Q: What does PBEsol give for an ultrathin sheet of CdC12?
A: The cell length a is 4.258 angstrom and the mean nearest-neighbour distance is 1.611 angstrom.

Q: What does PW91 give for V2InC (space group No. 194)?
A: The DOS near EF (about ±0.2 eV) is 0.683 states/eV per atom.

Q: What does PET-OMAD-S (machine-learned potential) give for ZrMoC2 (space group No. 123) (+1.5% biaxial strain in (001), no Poisson relaxation)?
A: The energy relative to the unstrained structure is 9.960 meV atom⁻¹ and the average of the two in-plane principal stresses (tension taken as positive) is 9.058 GPa.

Task: estimate the PBEsol result for TaV3O8 (space group No. 38) (under uniaxial strain of +0.5% in the [010] direction).
Answer: total magnetic moment per atom 0.3 μB per atom

Task: estimate the PET-OMAD-S (machine-learned potential) result for TaSi5Ge6 (space group No. 5).
Answer: incompressibility 76 GPa

Q: What does PBEsol give for Mg3Zn2O5 (space group No. 166) (under 8 GPa)?
A: The computed band gap is 2.4 eV.

Task: estimate the MACE-MPA-0 (machine-learned potential) result for Zr3Ti3In2C2 (space group No. 115) ((001) in-plane biaxial strain of +0.75%).
Answer: atomic volume 17 Å^3/atom

Q: What does PBEsol give for cubic pyrochlore Cd2Re2O7?
A: The ρ_calc is 8.774 g/cm³, the mean nearest-neighbour distance is 2.006 angstrom, the cell length a is 10.24 angstrom and the Re-site bond length averaged over the 6 nearest neighbours is 1.927 angstrom.
Experiment gives it a density of 8.82 g/cm³ (pyrochlore, single crystal, pycnometry) and a = 10.226 Å (Ca2Nb2O7 type, 298 K).

Task: estimate the PET-OMat-S (machine-learned potential) result for In8N5As3 (space group No. 6).
Answer: incompressibility 80 GPa

Q: What does PBEsol give for Ca4PSbO (space group No. 38) (Amm2-ordered, unlike-pair fraction 67%)?
A: The CBM effective mass is 0.24 m_0.

Q: What does PBE give for BGaAlP3 (space group No. 44)?
A: The atomic volume is 18 Å^3/atom.

Q: What does r²SCAN give for SrCaHf2O6 (space group No. 225) (remark: doubtful)?
A: The harmonic mean of the directional hole effective masses is 1.249 m_0.

Q: What does PBEsol give for HfZrO4 (space group P-4m2)?
A: The E_f is -3.6 eV/atom.

Task: estimate the PBE result for Li5CdAg6Sn4 (space group No. 42) (under uniaxial strain of -1% in the [001] direction).
Answer: atomic volume 19 Å^3/atom

Task: estimate the rSCAN result for rock-salt LaAs (space group No. 225) (under uniaxial strain of +1% in the [111] direction).
Answer: atomic volume 30 Å^3/atom
Experimentally, unstrained LaAs (Fm-3m) has a volume of 29.09 Å³/atom (diffraction).

Task: estimate the GFN1-xTB (tight binding) result for GaAl3P2As2 (space group No. 6) (under uniaxial strain of +1.6% in the [001] direction).
Answer: atomic volume 22 Å^3/atom